Simulation summary

Q: What does r²SCAN give for a SrAlSiH(11-20) slab (P3m1, no. 156) (16.8 Å thick layer)?
A: The calculated band gap is 0.86 eV.
As measured, bulk SrAlSiH (P3m1) has an optical gap of 0.63 eV (at an unstated temperature, by optical absorption).